Calculations on CdPo (space group F-43m) (temperature: 300) with HSE06 yield a phonon thermal conductivity in the direction of highest conductivity at 300 K from HSE06 Boltzmann transport calculations of 4.06 W/mK, an average isotopically pure lattice thermal conductivity at 300 K (BTE, HSE06) of 4.08 W/mK, a four-phonon scattering fraction for heat-carrying phonons at 300 K (BTE, HSE06) of 57.0 %, a phonon mean-free-path at a normalised accumulated thermal conductivity of 0.5 at 300 K (Peierls–Boltzmann equation, HSE06) of 164.8 nm, a κ_lat (a axis, 300 K, HSE06 BTE) of 4.06 W/mK and a κ_L along b at 300 K (BTE, HSE06) of 4.06 W/mK.
Calculations on InAsTe3 (space group R3m) with r2SCAN+rVV10 yield a density of 6.40 g cm⁻³, an energy relative to competing phases of 41 meV per atom and a cohesive energy of 2.82 eV atom⁻¹.
Calculations on As4S3 (space group Pnma) with HSE06+D3 yield a cell volume per atom of 24.3 Å3/atom. As measured, it has a volume of 26.08 Å³/atom (diffraction).
Calculations on PbSnTe2 (space group R-3m) (temperature: 600, doping: 19) with r²SCAN yield a Fermi surface complexity factor at an electron concentration of 10¹⁹ cm⁻³ and 600 K of 4.3, a ratio of the maximum n-type power factor along the best axis to the worst-axis power factor at the same carrier concentration and 600 K of 1.0, a hole Fermi-surface complexity factor (carrier density 10¹⁹ cm⁻³, T = 600 K) of 11.4, a peak σS² along the most favourable axis relative to σS² along the least favourable axis at equal p-type doping (600 K) of 1.0 and a dual-sign Seebeck coefficient at 600 K of 0.0 uV/K.
With r²SCAN, we obtain for AlRuO4 (space group P21/c) a maximum magnetic moment on an individual atom of 1.40 μB, a magnetic polarization J of 0.00 T and a min(E_non-FM) − E_FM of -166 meV per magnetic atom.
With r²SCAN, we obtain for a NaAlTe2(110) slab (space group I4/mcm) an ionization potential (IP) of 4.15 eV.
Calculations on AuSbS (space group Pca21) with r2SCAN+D4 yield a cell volume per atom of 25.1 Å3/atom.
With r2SCAN+rVV10, we obtain for the (210) surface of Ag2Se (space group Pnma) an ionization potential (IP) of 5.22 eV.
With r²SCAN, we obtain for NaAgPdSe2 (space group C2/m) a calculated E_gap of 0.93 eV.
Calculations on NiS3O9 (space group Cc) with r2SCAN+U yield a magnetic moment per atom of 0.00 μB/atom.
With a photodiode's simulation (drift-diffusion, with HSE06's gap and AMSET on r2SCAN's bands), we obtain for Ga2SeS (space group P-3m1) a PD bandwidth of 22.86 GHz, a bandwidth-efficiency product (BEP) of 7.80 GHz and a saturation photocurrent density of 5152.0 A/cm².
With HSE06, of the electrons alone, at long wavelengths, we obtain for Ca3WO6 (tricalcium tungstate) (space group R-3) an optical refractive index of 1.868 and a birefringence of 0.034.
Calculations on CaAgSn (space group Pnma) with r²SCAN yield a root mean square Fermi velocity of 5.51 10⁵ m/s.
Calculations on SrSiO3 (strontium metasilicate) (space group P-1) with HSE06, with r2SCAN's spin-orbit correction yield a calculated photodiode band gap of 6.19 eV.
Calculations on Ge5Te6 (space group R-3m) with Boltzmann equation in r2SCAN+rVV10 yield a relative coherence contribution to the lattice thermal conductivity at 300 K (BTE, r2SCAN) of 16.90 % and a mean relative phonon linewidth at 300 K (dispersion-corrected r2SCAN) of 2.5 %.
With r²SCAN, we obtain for a Sc5GeS4(001) slab (space group I4/m) a specific surface energy of 0.67 J/m2.
Calculations on a (10-1) slab of HfZrO4 (hafnium zirconate) (space group P21/c) with r²SCAN yield a specific surface energy of 1.40 J/m2.
Calculations on BaAu2O4 (space group I41/a) with r2SCAN+U yield a cell volume per atom of 15.4 Å3/atom. In the lab, BaAu2O4 (I41/a) shows a volume of 15.14 Å³/atom (diffraction).
With HSE06, we obtain for NaVO2(SeO4)·H2O (space group P21/c) a cell volume per atom of 12.4 Å3/atom.
Calculations on Sr3Nb2O7 (space group Cmcm) with r²SCAN yield a formation energy of -3.07 eV atom⁻¹.
With HSE06 with independent particles, we obtain for stannite Cu2ZnSiTe4 (space group I-42m) an electronic dielectric constant ε_∞ (HSE06, IPA) of 8.78 and an optical absorption coefficient at 248 nm (HSE06 bands) of 106.28 per μm.
With Boltzmann equation in r2SCAN+U, we obtain for Ca2CuSb2O8 (space group C2/m) (remark: without scattering by spins) a lattice thermal conductivity anisotropy κ_max/κ_min at 300 K (r2SCAN+U, BTE) of 2.00, a smallest principal value of the lattice thermal conductivity tensor at 300 K from the Boltzmann transport equation with r²SCAN+U of 6.35 W/mK and an average κ_lat (r2SCAN+U, 300 K) of 9.22 W/mK.
With Boltzmann equation in r2SCAN, we obtain for MgGaF5 (space group C2221) a relative coherence contribution to the lattice thermal conductivity at 300 K (BTE, r2SCAN) of 8.05 %, a ratio of largest to smallest principal lattice thermal conductivity at 300 K from the phonon Boltzmann equation at the r²SCAN level of 1.32, a r2SCAN BTE phonon thermal conductivity κ_ph in the direction of poorest heat conduction at 300 K of 5.26 W/mK, a mean relative spectral width of the phonon modes at 300 K from Boltzmann transport theory at the r²SCAN level of 2.00 % and a mean phonon thermal conductivity at 300 K calculated with the r2SCAN functional of 5.95 W/mK.
With the Boltzmann equation for a metal (r2SCAN, scaled by Ziman's formula, with PBEsol's spin-orbit correction), we obtain for Hf2GaN (space group P63/mmc) a ρ_ph(77 K) from Ziman's resistivity formula of 4.21 μΩ cm.
Calculations on a NaSn4Se8(10-17) slab (space group R-3m) with r2SCAN+rVV10 yield a specific surface energy of 0.33 J/m2.
With r²SCAN, we obtain for Ti2GeN (space group P63/mmc) a bulk elastic modulus of 180 GPa.
With HSE06, we obtain for KNd2CuS4 (space group Cmcm) a density of 4.34 g cm⁻³ and an energy relative to competing phases of -13 meV per atom.
Calculations on Fe3CrV4O16 (space group P2/m) with r2SCAN+U yield a magnetic moment per atom of 0.08 μB/atom.
Calculations on AlSe (aluminium monoselenide) (space group R3m) with HSE06 yield a cell volume per atom of 28.0 Å3/atom.
Calculations on Sr3Ga2As4 (space group C2/c) with r2SCANh yield a calculated E_gap of 1.54 eV.
Calculations on Mg5CdO6 (space group P-3m1) (temperature: 300) with r²SCAN yield a highest principal lattice thermal conductivity (LTC) at 300 K from an r2SCAN phonon BTE calculation of 16.86 W/mK, a κ_L (avg., isotopically pure, 300 K, r2SCAN-BTE) of 14.31 W/mK, a four-phonon contribution to the total scattering rate of heat-carrying phonons at 300 K (BTE, r2SCAN) of 8.6 %, a κ-weighted median phonon MFP (r2SCAN, BTE, 300 K) of 11.7 nm, a κ_lat along the a axis at 300 K from the phonon Boltzmann equation in r2SCAN of 16.86 W/mK and a lattice thermal conductivity along the b axis at 300 K (BTE, r2SCAN) of 16.86 W/mK.
With r²SCAN, we obtain for a ScTiNi2Sn2(01-15) slab (space group R3m) (no spin) a specific surface energy of 1.70 J/m2.